Relaxed structures from a DFT study of Rh on Zr's site in ZrO2 (P21/c)

They can include metastable forms and reference structures, such as a clean host or a free molecule. Learned potentials proposed many of the starting structures, and made any amorphous part.

A periodic cell (O48RhZr23, charge -5), relaxed in r2SCAN with forces of up to 0.21 eV/Å left:
72
Lattice="6.0144 -5.2253 -5.2696 6.0144 5.2253 -5.2696 3.4302 0 10.5104" pbc="T T T"
O 8.452 0.793 -7.054
Zr 10.327 -0.216 -6.81
Zr 7.361 -2.881 -6.436
Zr 7.345 2.426 -6.365
O 9.081 -1.736 -6.144
O 10.876 1.22 -5.306
O 6.188 3.857 -5.303
O 6.306 -1.278 -5.18
O 11.399 -1.32 -5.123
O 8.14 -3.511 -4.7
O 8.079 1.757 -4.449
Zr 4.779 -2.496 -4.158
Zr 9.737 -2.458 -4.177
Zr 9.858 2.843 -4.161
Zr 6.917 0.204 -3.764
Zr 12.104 0.223 -3.808
O 8.68 -0.827 -3.49
Rh 7.576 -4.152 -2.938
O 5.354 1.312 -2.8
O 10.481 1.346 -2.732
O 5.002 -3.758 -2.593
O 5.85 -1.299 -2.561
O 10.976 -1.324 -2.514
O 5.702 3.761 -2.469
O 2.561 0.856 -1.924
O 7.648 0.821 -1.812
O 12.79 0.806 -1.815
Zr 4.272 -0.247 -1.587
Zr 9.417 -0.225 -1.547
Zr 14.599 -0.214 -1.541
Zr 6.486 -2.871 -1.095
Zr 6.48 2.403 -1.129
O 7.32 -4.74 -0.964
O 3.097 -1.781 -0.885
O 8.319 3.311 -0.903
O 8.234 -1.725 -0.788
O 4.926 1.247 -0.171
O 10.074 1.248 -0.126
O 10.571 -1.259 0.096
O 5.387 -1.239 0.07
O 7.238 1.773 0.827
O 12.386 1.753 0.785
Zr 9.002 2.839 1.044
O 7.128 -3.256 1.069
Zr 8.968 -2.393 1.083
Zr 6.078 0.207 1.5
Zr 11.231 0.232 1.516
O 12.929 -0.86 1.744
O 7.838 4.384 1.747
O 2.754 -0.945 1.772
O 7.876 -0.765 1.763
O 9.672 -3.917 2.417
O 4.638 1.355 2.464
O 9.629 1.379 2.49
O 10.109 -1.365 2.693
O 5.084 -1.348 2.721
O 10.168 3.894 2.671
O 6.862 0.871 3.456
Zr 3.223 -0.167 3.607
Zr 8.562 -0.231 3.72
Zr 5.643 -2.826 4.116
Zr 5.639 2.396 4.122
O 7.373 -1.739 4.379
O 7.309 3.521 4.398
O 9.09 -3.844 4.945
O 9.198 1.229 5.121
O 4.064 1.296 5.096
O 4.577 -1.293 5.36
O 6.417 1.749 6.031
Zr 8.175 2.895 6.328
Zr 5.243 0.198 6.691
O 6.972 -0.895 6.984

A periodic cell (O48RhZr23, charge -4, atomic moments summing to 1 μB), relaxed in r2SCAN with forces of up to 0.21 eV/Å left:
72
Lattice="6.0144 -5.2253 -5.2696 6.0144 5.2253 -5.2696 3.4302 0 10.5104" pbc="T T T"
O 8.503 0.836 -7.06
Zr 10.341 -0.216 -6.815
Zr 7.37 -2.881 -6.428
Zr 7.34 2.436 -6.359
O 9.084 -1.721 -6.149
O 10.87 1.259 -5.314
O 6.184 3.866 -5.296
O 6.299 -1.273 -5.178
O 11.389 -1.311 -5.138
O 8.152 -3.481 -4.673
O 8.058 1.806 -4.397
Zr 4.788 -2.484 -4.176
Zr 9.774 -2.421 -4.207
Zr 9.834 2.873 -4.143
Zr 6.916 0.198 -3.761
Zr 12.112 0.234 -3.82
O 8.675 -0.844 -3.487
Rh 7.371 -4.379 -3.057
O 5.355 1.286 -2.798
O 10.473 1.35 -2.739
O 5.177 -3.808 -2.636
O 5.865 -1.329 -2.55
O 10.986 -1.319 -2.536
O 5.7 3.727 -2.469
O 2.569 0.854 -1.915
O 7.645 0.787 -1.792
O 12.789 0.818 -1.831
Zr 4.277 -0.256 -1.581
Zr 9.431 -0.219 -1.553
Zr 14.595 -0.21 -1.545
Zr 6.512 -2.875 -1.065
Zr 6.482 2.375 -1.135
O 7.284 -4.785 -0.942
O 3.091 -1.766 -0.85
O 8.33 3.288 -0.933
O 8.278 -1.798 -0.841
O 4.929 1.241 -0.161
O 10.084 1.251 -0.121
O 5.409 -1.261 0.076
O 10.572 -1.253 0.093
O 7.219 1.785 0.837
O 12.403 1.754 0.788
O 7.146 -3.254 1.046
Zr 8.983 -2.383 1.094
Zr 8.994 2.827 1.054
Zr 6.044 0.214 1.518
Zr 11.243 0.238 1.522
O 7.86 -0.759 1.744
O 7.842 4.389 1.736
O 12.94 -0.855 1.751
O 2.827 -0.762 1.763
O 9.683 -3.907 2.416
O 4.55 1.371 2.487
O 9.637 1.377 2.496
O 5.063 -1.349 2.736
O 10.111 -1.349 2.7
O 10.164 3.889 2.675
O 6.835 0.877 3.439
Zr 3.2 -0.165 3.686
Zr 8.552 -0.223 3.711
Zr 5.643 -2.826 4.117
Zr 5.629 2.404 4.122
O 7.367 -1.726 4.384
O 7.305 3.522 4.395
O 9.093 -3.839 4.936
O 9.206 1.229 5.116
O 4.048 1.291 5.099
O 4.547 -1.275 5.353
O 6.41 1.745 6.026
Zr 8.172 2.885 6.325
Zr 5.248 0.197 6.704
O 6.973 -0.909 7.001

A periodic cell (O48RhZr23, charge -4, atomic moments summing to 1 μB), relaxed in r2SCAN with forces of up to 0.24 eV/Å left:
72
Lattice="6.0144 -5.2253 -5.2696 6.0144 5.2253 -5.2696 3.4302 0 10.5104" pbc="T T T"
O 8.465 0.776 -6.989
Zr 10.334 -0.204 -6.778
Zr 7.367 2.395 -6.338
Zr 7.393 -2.925 -6.203
O 9.118 -1.724 -6.04
O 10.948 1.237 -5.259
O 6.138 3.714 -5.236
O 6.269 -1.268 -5.098
O 11.484 -1.249 -5.096
O 8.088 1.794 -4.387
O 8.106 -3.255 -4.274
Zr 4.72 -2.449 -4.065
Zr 9.842 -2.347 -4.139
Zr 9.861 2.854 -4.115
Zr 6.928 0.213 -3.724
Zr 12.087 0.242 -3.663
O 8.721 -0.756 -3.427
O 5.376 1.293 -2.741
O 10.485 1.372 -2.671
O 5.119 -3.751 -2.524
O 5.897 -1.317 -2.484
O 10.985 -1.319 -2.467
O 5.699 3.754 -2.421
O 2.681 0.994 -1.921
O 7.662 0.858 -1.752
O 12.8 0.872 -1.755
O 7.642 -4.37 -1.533
Zr 4.262 -0.221 -1.521
Zr 9.395 -0.209 -1.478
Zr 14.632 -0.194 -1.452
Zr 6.463 -2.868 -1.08
Zr 6.47 2.396 -1.08
O 3.156 -1.825 -0.852
O 8.241 -1.748 -0.795
O 8.24 3.427 -0.822
O 4.92 1.273 -0.084
O 10.038 1.266 -0.067
O 5.42 -1.247 0.144
O 10.552 -1.258 0.158
Rh 1.172 0.165 0.602
O 7.232 1.778 0.884
O 12.318 1.791 0.9
O 7.209 -3.401 0.955
Zr 8.989 -2.407 1.144
Zr 8.983 2.853 1.126
Zr 6.061 0.222 1.565
Zr 11.199 0.213 1.585
O 12.92 -0.853 1.815
O 2.769 -0.841 1.811
O 7.822 -0.827 1.811
O 7.833 4.388 1.841
O 9.673 -3.926 2.514
O 4.502 1.365 2.546
O 9.615 1.366 2.546
O 10.193 3.879 2.727
O 10.085 -1.386 2.777
O 5.055 -1.344 2.772
O 6.836 0.893 3.463
Zr 3.283 -0.19 3.687
Zr 8.556 -0.252 3.778
Zr 5.625 -2.811 4.211
Zr 5.639 2.397 4.184
O 7.3 -1.67 4.487
O 7.282 3.545 4.477
O 8.901 -3.768 5.073
O 9.204 1.203 5.167
O 4.063 1.29 5.175
O 4.511 -1.251 5.386
O 6.404 1.722 6.047
Zr 8.105 2.845 6.412
Zr 5.217 0.222 6.788
O 6.955 -0.863 7.084

A periodic cell (O48RhZr23, charge -4, atomic moments summing to 1.1 μB), relaxed in r2SCAN with forces of up to 0.14 eV/Å left:
72
Lattice="6.0144 -5.2253 -5.2696 6.0144 5.2253 -5.2696 3.4302 0 10.5104" pbc="T T T"
O 8.5 0.855 -7.074
Zr 10.319 -0.205 -6.82
Zr 7.374 -2.871 -6.391
Zr 7.337 2.45 -6.362
O 9.087 -1.707 -6.159
O 10.852 1.286 -5.344
O 6.176 3.882 -5.286
O 6.281 -1.25 -5.189
O 11.399 -1.279 -5.175
O 8.143 -3.368 -4.572
O 8.052 1.819 -4.399
Zr 9.818 -2.374 -4.218
Zr 12.185 0.276 -3.868
Zr 6.917 0.209 -3.768
O 8.683 -0.807 -3.503
Rh 7.136 -4.667 -3.267
O 5.349 1.305 -2.798
O 10.461 1.361 -2.75
O 5.204 -3.816 -2.655
O 5.868 -1.347 -2.578
O 10.99 -1.318 -2.556
O 5.738 3.774 -2.489
O 2.55 0.858 -1.887
O 7.629 0.773 -1.783
O 12.787 0.827 -1.84
Zr 4.273 -0.251 -1.592
Zr 9.435 -0.214 -1.573
Zr 14.577 -0.206 -1.54
Zr 6.494 -2.903 -1.086
Zr 6.481 2.38 -1.141
O 8.317 3.308 -0.96
O 8.285 -1.87 -0.909
O 3.084 -1.754 -0.856
O 7.318 -4.738 -0.601
O 4.916 1.255 -0.162
O 10.074 1.261 -0.14
O 5.411 -1.249 0.035
O 10.548 -1.241 0.082
O 7.197 1.819 0.825
O 12.398 1.758 0.77
Zr 8.996 2.831 1.041
O 7.06 -3.098 1.137
Zr 8.951 -2.379 1.092
Zr 3.827 -2.339 1.121
Zr 6.021 0.223 1.512
Zr 11.231 0.247 1.504
O 2.781 -0.75 1.732
O 7.883 -0.686 1.699
O 12.933 -0.849 1.751
O 7.852 4.373 1.765
O 9.661 -3.897 2.418
O 4.479 1.384 2.486
O 9.642 1.392 2.485
O 5.044 -1.328 2.698
O 10.101 -1.35 2.701
O 10.161 3.901 2.685
O 6.81 0.893 3.418
Zr 8.542 -0.204 3.685
Zr 3.031 -0.087 3.658
Zr 5.621 -2.804 4.085
Zr 5.597 2.401 4.12
O 7.358 -1.71 4.361
O 7.29 3.521 4.407
O 9.09 -3.832 4.947
O 9.196 1.244 5.103
O 4.034 1.294 5.106
O 4.546 -1.283 5.361
O 6.397 1.744 6.024
Zr 8.197 -2.46 6.312
Zr 8.154 2.889 6.315
Zr 5.215 0.203 6.701
O 6.964 -0.893 6.998

A periodic cell (O48RhZr23, charge -2, atomic moments summing to 1 μB), relaxed in r2SCAN with forces of up to 0.10 eV/Å left:
72
Lattice="6.0144 -5.2253 -5.2696 6.0144 5.2253 -5.2696 3.4302 0 10.5104" pbc="T T T"
O 8.513 0.845 -7.064
Zr 10.287 -0.211 -6.821
Zr 7.327 2.446 -6.383
Zr 7.332 -2.877 -6.341
O 9.081 -1.758 -6.1
O 10.905 1.276 -5.381
O 6.2 3.91 -5.313
O 11.408 -1.255 -5.176
O 6.26 -1.24 -5.162
O 8.039 -3.425 -4.4
O 8.062 1.801 -4.434
Zr 9.772 -2.403 -4.186
Zr 9.82 2.865 -4.178
Zr 6.909 0.238 -3.757
Zr 12.06 0.241 -3.764
O 8.663 -0.81 -3.485
O 5.337 1.36 -2.769
O 10.459 1.362 -2.76
O 5.312 -3.877 -2.734
O 5.845 -1.343 -2.545
O 10.962 -1.332 -2.546
O 5.842 3.855 -2.524
O 7.636 0.839 -1.801
O 12.771 0.842 -1.826
O 2.52 0.856 -1.828
Zr 4.253 -0.218 -1.564
Zr 14.58 -0.188 -1.566
Zr 9.401 -0.202 -1.547
O 7.659 -4.402 -1.372
Zr 6.472 -2.815 -1.099
Zr 6.474 2.401 -1.121
O 3.096 -1.767 -0.868
O 8.239 -1.752 -0.851
O 8.264 3.404 -0.888
O 4.902 1.271 -0.13
O 10.059 1.28 -0.131
O 5.405 -1.245 0.077
O 10.547 -1.242 0.1
O 7.215 1.787 0.824
O 12.374 1.768 0.805
O 7.151 -3.335 0.946
Zr 8.966 -2.386 1.091
Zr 8.974 2.847 1.062
Zr 6.045 0.234 1.513
Zr 11.217 0.233 1.521
O 7.801 4.4 1.743
O 12.94 -0.865 1.788
O 2.725 -0.815 1.772
O 7.824 -0.792 1.758
Rh 0.998 0.233 1.86
O 9.664 -3.893 2.439
O 4.461 1.355 2.509
O 9.63 1.369 2.491
O 10.099 -1.357 2.732
O 5.017 -1.343 2.71
O 10.143 3.892 2.65
O 6.803 0.893 3.425
Zr 3.359 -0.203 3.715
Zr 8.539 -0.211 3.711
Zr 5.63 -2.823 4.129
Zr 5.624 2.417 4.143
O 7.33 -1.701 4.406
O 7.304 3.539 4.407
O 9.051 -3.816 4.942
O 4.082 1.295 5.135
O 9.194 1.263 5.112
O 4.529 -1.239 5.321
O 6.417 1.761 6.045
Zr 8.167 -2.443 6.321
Zr 8.163 2.903 6.298
Zr 5.234 0.234 6.736
O 6.961 -0.866 7.023

A periodic cell (O48RhZr23, charge -5), relaxed in r2SCAN with forces of up to 0.11 eV/Å left:
72
Lattice="6.0144 -5.2253 -5.2696 6.0144 5.2253 -5.2696 3.4302 0 10.5104" pbc="T T T"
O 8.51 0.867 -7.083
Zr 10.321 -0.222 -6.782
Zr 7.374 -2.911 -6.351
Zr 7.343 2.442 -6.352
O 9.011 -1.656 -6.059
O 10.824 1.283 -5.309
O 6.155 3.856 -5.288
O 6.29 -1.238 -5.195
O 11.38 -1.297 -5.131
O 8.068 1.763 -4.437
Zr 4.786 -2.448 -4.163
Zr 9.797 -2.402 -4.2
Zr 9.845 2.88 -4.125
Zr 12.164 0.282 -3.863
Zr 6.912 0.212 -3.761
Rh 7.005 -3.95 -3.558
O 8.663 -0.846 -3.47
O 5.362 1.318 -2.813
O 10.468 1.349 -2.737
O 5.158 -3.829 -2.58
O 5.821 -1.261 -2.528
O 10.985 -1.341 -2.531
O 5.686 3.752 -2.448
O 2.585 0.94 -2.009
O 7.672 0.825 -1.802
O 12.795 0.83 -1.846
Zr 4.246 -0.203 -1.571
Zr 9.438 -0.23 -1.559
Zr 14.558 -0.233 -1.547
Zr 6.462 -2.854 -1.11
Zr 6.528 2.407 -1.134
O 8.276 -1.824 -0.865
O 8.32 3.403 -0.885
O 3.059 -1.712 -0.832
O 7.19 -4.743 -0.7
O 5.014 1.269 -0.177
O 10.081 1.25 -0.135
O 10.56 -1.263 0.097
O 5.379 -1.236 0.056
O 2.498 1.423 0.448
O 12.443 1.702 0.76
O 7.25 1.808 0.834
Zr 9.024 2.855 1.035
O 7.094 -3.14 1.11
Zr 8.969 -2.386 1.109
Zr 6.051 0.216 1.506
Zr 11.243 0.244 1.512
O 7.898 -0.703 1.708
O 12.908 -0.898 1.794
O 7.847 4.388 1.756
O 2.643 -0.949 1.854
O 9.658 -3.904 2.439
O 4.461 1.342 2.483
O 9.655 1.389 2.488
O 5.115 -1.357 2.658
O 10.115 -1.366 2.715
O 10.154 3.91 2.696
O 6.819 0.887 3.409
Zr 2.839 0.054 3.525
Zr 8.562 -0.213 3.692
Zr 5.627 -2.791 4.095
Zr 5.588 2.372 4.122
O 7.391 -1.727 4.371
O 7.265 3.521 4.407
O 9.111 -3.881 4.97
O 9.189 1.239 5.102
O 3.995 1.262 5.099
O 4.65 -1.358 5.408
O 6.399 1.717 5.979
Zr 8.151 2.884 6.329
Zr 5.214 0.196 6.683
O 6.957 -0.897 7.018

A periodic cell (O48RhZr23, charge -4, atomic moments summing to 1.1 μB), relaxed in r2SCAN with forces of up to 0.23 eV/Å left:
72
Lattice="6.0144 -5.2253 -5.2696 6.0144 5.2253 -5.2696 3.4302 0 10.5104" pbc="T T T"
O 8.493 0.834 -7.064
Zr 10.319 -0.219 -6.816
Zr 7.371 -2.886 -6.4
Zr 7.334 2.438 -6.359
O 9.086 -1.729 -6.158
O 10.855 1.27 -5.334
O 6.178 3.868 -5.289
O 6.285 -1.267 -5.185
O 11.39 -1.302 -5.164
O 8.145 -3.407 -4.594
O 8.051 1.807 -4.394
Zr 9.808 -2.399 -4.211
Zr 9.836 2.872 -4.144
Zr 12.168 0.25 -3.866
Zr 6.915 0.195 -3.764
O 8.68 -0.829 -3.5
Rh 7.191 -4.585 -3.19
O 5.348 1.288 -2.796
O 10.465 1.347 -2.749
O 5.182 -3.822 -2.645
O 5.866 -1.354 -2.569
O 10.989 -1.329 -2.552
O 5.72 3.747 -2.479
O 2.552 0.84 -1.888
O 7.631 0.763 -1.783
O 12.788 0.814 -1.839
Zr 4.275 -0.263 -1.586
Zr 9.435 -0.224 -1.569
Zr 14.582 -0.218 -1.541
Zr 6.505 -2.909 -1.082
Zr 6.479 2.366 -1.137
O 8.319 3.282 -0.953
O 8.287 -1.86 -0.892
O 3.085 -1.769 -0.852
O 7.289 -4.783 -0.695
O 4.918 1.238 -0.158
O 10.076 1.249 -0.134
O 5.409 -1.265 0.05
O 10.557 -1.251 0.086
O 7.199 1.802 0.836
O 12.393 1.753 0.778
Zr 8.994 2.817 1.044
O 7.092 -3.156 1.106
Zr 8.965 -2.388 1.093
Zr 6.026 0.207 1.516
Zr 11.234 0.235 1.51
O 12.936 -0.855 1.748
O 7.876 -0.716 1.712
O 2.796 -0.76 1.753
O 7.855 4.373 1.752
O 9.666 -3.911 2.422
O 4.498 1.369 2.493
O 9.637 1.375 2.489
O 10.103 -1.361 2.701
O 5.052 -1.346 2.711
O 10.162 3.884 2.681
O 6.813 0.875 3.43
Zr 8.544 -0.219 3.694
Zr 3.086 -0.124 3.679
Zr 5.628 -2.823 4.093
Zr 5.606 2.395 4.122
O 7.361 -1.728 4.368
O 7.295 3.509 4.4
O 9.089 -3.845 4.947
O 9.197 1.229 5.11
O 4.034 1.289 5.108
O 4.534 -1.278 5.351
O 6.396 1.739 6.031
Zr 8.2 -2.477 6.321
Zr 8.158 2.879 6.318
Zr 5.224 0.192 6.705
O 6.965 -0.905 6.999

A periodic cell (O96RhZr47, charge -5), relaxed in r2SCAN:
144
Lattice="-4.2916 10.4506 -5.2504 -4.2916 -10.4506 -5.2504 -6.8758 0 10.5295" pbc="T T T"
Rh -7.058 1.056 -8.154
O -8.89 -1.482 -7.708
O -6.938 -4.413 -7.059
Zr -10.26 -0.204 -6.789
Zr -8.091 -2.83 -6.373
Zr -8.114 2.376 -6.31
O -7.339 0.476 -6.163
O -6.271 -1.924 -6.125
O -6.372 3.513 -5.999
O -4.664 -9.071 -5.52
O -4.518 -3.992 -5.359
O -4.539 1.283 -5.356
O -4.542 6.445 -5.364
O -9.771 1.262 -5.25
O -9.209 -1.305 -5.111
O -7.367 -3.476 -4.394
O -7.365 6.994 -4.412
Zr -10.763 -2.401 -4.156
Zr -5.603 -2.403 -4.169
Zr -5.541 -7.709 -4.125
O -7.484 1.99 -4.142
Zr -5.635 2.825 -4.115
Zr -5.566 8.106 -4.147
Zr -8.485 0.247 -3.795
Zr -8.509 -5.029 -3.727
Zr -3.388 -5.024 -3.729
Zr -3.396 0.194 -3.734
Zr -3.384 5.426 -3.746
Zr -8.521 5.457 -3.724
O -11.931 -0.871 -3.464
O -6.762 -0.838 -3.492
O -6.751 4.454 -3.451
O -6.8 -6.117 -3.448
O -4.943 6.507 -2.757
O -10.109 -3.898 -2.744
O -4.961 -3.869 -2.742
O -10.118 1.34 -2.693
O -4.976 1.318 -2.731
O -5.302 -8.972 -2.557
O -4.463 -6.496 -2.524
O -9.616 -1.358 -2.516
O -4.487 -1.347 -2.493
O -4.481 3.838 -2.504
O -9.63 3.876 -2.49
O -12.919 0.843 -1.852
O -7.793 -4.385 -1.796
O -2.626 -4.345 -1.8
O -7.822 0.784 -1.755
O -2.652 0.859 -1.817
O -7.795 6.064 -1.77
Zr -6.041 -5.464 -1.535
Zr -11.194 -0.237 -1.519
Zr -6.062 -0.226 -1.52
Zr -6.036 5.005 -1.526
Zr -8.973 -2.846 -1.108
Zr -3.807 -2.826 -1.092
Zr -8.981 2.365 -1.086
Zr -3.792 2.372 -1.089
Zr -8.95 7.608 -1.078
O -12.343 -1.803 -0.864
O -7.221 3.442 -0.85
O -7.24 -6.98 -0.813
O -7.215 -1.796 -0.847
O -2.17 -1.673 -0.797
O -2.113 3.505 -0.812
O -7.245 8.686 -0.807
O -10.502 -4.011 -0.127
O -5.391 -3.946 -0.117
O -10.543 1.228 -0.089
O -5.4 1.258 -0.12
O -10.546 6.472 -0.09
O -5.382 6.476 -0.121
O -10.058 -6.515 0.127
O -4.954 -6.445 0.129
O -10.027 -1.295 0.109
O -4.931 -1.263 0.126
O -10.053 3.928 0.146
O -4.915 3.951 0.118
O -13.352 1.731 0.632
O -8.234 -8.672 0.848
O -8.216 -3.483 0.832
O -8.203 1.726 0.826
O -3.092 1.75 0.834
O -8.222 6.944 0.845
Zr -6.466 -7.632 1.128
Zr -11.631 -2.388 1.132
Zr -6.47 -2.417 1.103
Zr -6.482 2.813 1.094
Zr -11.744 2.744 1.151
Zr -9.399 -5.015 1.544
Zr -4.229 0.206 1.54
Zr -9.396 0.182 1.554
Zr -9.426 5.411 1.55
O -7.664 -6.081 1.813
O -12.702 -0.962 1.799
O -7.626 -0.875 1.796
O -2.528 -0.86 1.808
O -7.663 4.34 1.794
O -12.788 4.403 1.807
O -10.978 -3.903 2.538
O -5.812 -3.889 2.517
O -10.839 1.336 2.537
O -5.829 1.339 2.5
O -10.972 6.583 2.541
O -10.501 -6.578 2.733
O -5.33 -1.377 2.741
O -5.338 3.861 2.741
O -10.454 9.112 2.707
O -10.382 -1.361 2.769
O -10.495 3.881 2.809
O -8.648 -4.35 3.464
O -3.572 0.786 3.504
O -8.583 0.861 3.471
O -8.651 6.045 3.46
Zr -12.268 -0.155 3.652
Zr -6.89 -0.238 3.727
Zr -6.917 4.992 3.727
Zr -12.071 -5.473 3.76
Zr -6.923 -5.47 3.761
Zr -12.066 4.984 3.772
Zr -9.856 -8.11 4.135
Zr -9.855 -2.808 4.171
Zr -9.837 2.358 4.172
Zr -4.655 2.373 4.15
Zr -9.848 7.648 4.184
O -8.085 -6.976 4.402
O -8.072 -1.761 4.442
O -8.082 3.456 4.44
O -6.236 1.246 5.128
O -10.993 9.057 5.245
O -10.895 -6.494 5.373
O -5.757 -1.288 5.359
O -10.891 3.932 5.406
O -10.876 -1.308 5.451
O -9.074 -3.473 6.104
O -9.057 1.702 6.083
O -9.07 6.916 6.067
Zr -7.347 -2.396 6.371
Zr -7.334 2.814 6.355
Zr -5.086 0.204 6.759
O -8.519 -0.883 7.09
O -8.527 4.313 7.078
O -6.664 1.315 7.722
Zr -7.739 -0.222 9.036

A periodic cell (O96RhZr47, charge -4, atomic moments summing to 1.1 μB), relaxed in r2SCAN:
144
Lattice="-4.2916 10.4506 -5.2504 -4.2916 -10.4506 -5.2504 -6.8758 0 10.5295" pbc="T T T"
Rh -7.488 0.535 -8.508
O -8.843 -1.435 -7.705
O -6.955 -4.425 -7.047
Zr -10.296 -0.228 -6.763
Zr -5.582 -0.087 -6.824
Zr -8.106 -2.845 -6.364
Zr -8.119 2.305 -6.305
O -6.279 -1.92 -6.159
O -6.338 3.351 -6.107
O -7.284 0.49 -5.792
O -4.65 -9.071 -5.509
O -4.525 -3.988 -5.358
O -4.544 6.457 -5.362
O -9.772 1.268 -5.289
O -4.559 1.273 -5.343
O -9.221 -1.306 -5.116
O -7.363 -3.486 -4.409
O -7.375 7.019 -4.4
Zr -5.594 -2.421 -4.16
Zr -5.537 -7.694 -4.141
Zr -10.761 -2.392 -4.134
Zr -5.668 2.81 -4.108
Zr -5.573 8.114 -4.15
O -7.57 2.122 -4.043
Zr -8.422 0.254 -3.817
Zr -8.514 -5.031 -3.716
Zr -3.377 -5.028 -3.728
Zr -3.408 0.192 -3.734
Zr -3.395 5.435 -3.736
Zr -8.519 5.453 -3.735
O -6.706 4.519 -3.51
O -6.79 -6.121 -3.444
O -11.946 -0.874 -3.442
O -6.76 -0.888 -3.445
O -10.111 -3.898 -2.73
O -4.951 -3.89 -2.739
O -10.12 1.343 -2.707
O -4.992 1.318 -2.732
O -4.947 6.546 -2.742
O -5.122 -9.048 -2.596
O -4.441 -6.564 -2.535
O -9.618 -1.359 -2.511
O -4.479 -1.361 -2.481
O -4.491 3.842 -2.505
O -9.623 3.895 -2.514
O -7.784 -4.379 -1.793
O -2.645 -4.395 -1.76
O -12.924 0.846 -1.811
O -7.808 0.78 -1.759
O -2.664 0.854 -1.809
O -7.802 6.07 -1.777
Zr -6.03 -5.477 -1.541
Zr -11.182 -0.227 -1.518
Zr -6.054 -0.24 -1.501
Zr -6.041 5.019 -1.531
Zr -8.981 -2.846 -1.097
Zr -3.808 -2.834 -1.076
Zr -8.957 2.363 -1.124
Zr -3.8 2.378 -1.085
Zr -8.964 7.621 -1.078
O -7.21 3.447 -0.867
O -7.239 -6.975 -0.811
O -12.362 -1.776 -0.827
O -7.224 -1.79 -0.82
O -2.153 -1.697 -0.808
O -2.107 3.497 -0.806
O -7.254 8.697 -0.799
O -10.538 -3.976 -0.1
O -5.397 -3.966 -0.106
O -10.534 1.261 -0.094
O -5.393 1.259 -0.103
O -10.553 6.499 -0.091
O -5.394 6.475 -0.11
O -10.072 -6.501 0.134
O -4.917 -6.479 0.087
O -10.043 -1.274 0.118
O -4.929 -1.269 0.141
O -4.917 3.95 0.125
O -10.036 3.964 0.114
O -8.227 -3.48 0.838
O -8.225 1.742 0.825
O -3.071 1.744 0.843
O -13.328 1.859 0.761
O -8.225 6.961 0.845
O -8.233 -8.679 0.852
O -13.394 -3.465 0.872
Zr -6.462 -7.627 1.125
Zr -6.495 -2.399 1.116
Zr -11.651 2.826 1.096
Zr -6.499 2.818 1.1
Zr -11.658 -2.338 1.154
Zr -4.235 0.218 1.547
Zr -9.417 -5.002 1.553
Zr -9.457 0.204 1.573
Zr -9.416 5.441 1.554
O -7.662 -6.07 1.802
O -7.668 -0.858 1.807
O -2.524 -0.861 1.822
O -12.691 -0.776 1.773
O -12.778 4.407 1.819
O -7.666 4.356 1.803
O -11 -3.885 2.541
O -5.813 -3.872 2.519
O -5.832 1.347 2.512
O -10.988 6.578 2.55
O -10.994 1.369 2.557
O -10.469 9.11 2.722
O -10.5 -6.581 2.753
O -10.426 -1.352 2.76
O -5.353 -1.351 2.755
O -10.481 3.89 2.78
O -5.347 3.87 2.753
O -8.656 -4.33 3.463
O -3.536 0.829 3.487
O -8.643 0.882 3.456
O -8.66 6.073 3.476
Zr -6.917 -5.434 3.732
Zr -6.924 -0.221 3.732
Zr -6.933 4.999 3.746
Zr -12.072 -5.469 3.759
Zr -12.07 4.977 3.771
Zr -9.825 -8.103 4.188
Zr -9.88 -2.788 4.167
Zr -9.875 2.366 4.183
Zr -4.667 2.386 4.16
Zr -9.855 7.66 4.195
O -8.072 -6.948 4.394
O -8.107 3.464 4.447
O -8.099 -1.739 4.452
O -6.25 1.262 5.132
O -10.994 9.094 5.271
O -10.904 -6.486 5.38
O -5.773 -1.269 5.367
O -10.928 3.945 5.399
O -10.905 -1.308 5.455
O -9.088 -3.468 6.116
O -9.082 1.717 6.089
Zr -7.359 -2.389 6.377
Zr -7.348 2.816 6.366
Zr -5.099 0.213 6.778
O -8.525 -0.869 7.089
O -8.533 4.335 7.071
O -6.666 1.321 7.737
Zr -7.749 -0.21 9.032
